DFT results

Q: What does HSE06@PBE give for ordered Mg0.25Zn0.75O (space group P3m1)?
A: The calculated widest band gap in the vicinity of the Fermi level is 3.024 eV and the calculated energy gap between occupied and unoccupied states is 3.024 eV.
As measured, Mg0.25Zn0.75O (alloy, wurtzite, P63mc) has a band gap of 3.8 eV (film, 300 K, optical absorption).

Q: What does HSEsol give for P at the O position (site 1 of 2) in HfThSi2O8 (space group I-4m2) (1 in 24) (remark: doubtful)?
A: The calculated widest band gap in the vicinity of the Fermi level is 1.854 eV.

Q: What does HSE06@PBE give for a neutral vacant O site (site 1 of 8) in SiO2 (space group P1) (24-atom cell)?
A: The calculated widest band gap in the vicinity of the Fermi level is 6.175 eV and the calculated energy gap between occupied and unoccupied states is 6.175 eV.
In experiments on undoped SiO2 (phase not stated), the band gap is 9.0 eV (indirect).

Task: estimate the HSE06@PBE result for As substituting for N (site 1 of 3) in GaAl5N6 (space group P31m) (1 in 18).
Answer: calculated widest band gap in the vicinity of the Fermi level 3.410 eV and calculated energy gap between occupied and unoccupied states 3.410 eV

Task: estimate the LDA result for HfSn2GeO8 (space group Cmm2).
Answer: calculated widest band gap in the vicinity of the Fermi level 1.422 eV and calculated energy gap between occupied and unoccupied states 1.422 eV

Task: estimate the HSE06 result for Ti3SnO8 (space group Immm).
Answer: calculated widest band gap in the vicinity of the Fermi level 3.309 eV and calculated energy gap between occupied and unoccupied states 3.309 eV

Q: What does HSEsol give for a neutral Cd-on-Zn antisite defect in ordered Cd0.5Zn0.5S0.5Se0.5 (space group R3m) (28-atom cell)?
A: The calculated widest band gap in the vicinity of the Fermi level is 2.229 eV and the calculated energy gap between occupied and unoccupied states is 2.229 eV.
Measurements on Cd0.5Zn0.5S0.5Se0.5 (wurtzite, P63mc) find a band gap of 2.43 eV (film, 300 K, optical transmission).

Task: estimate the r²SCAN0 result for alpha-CaAlF5.
Answer: calculated widest band gap in the vicinity of the Fermi level 10.61 eV and calculated energy gap between occupied and unoccupied states 10.61 eV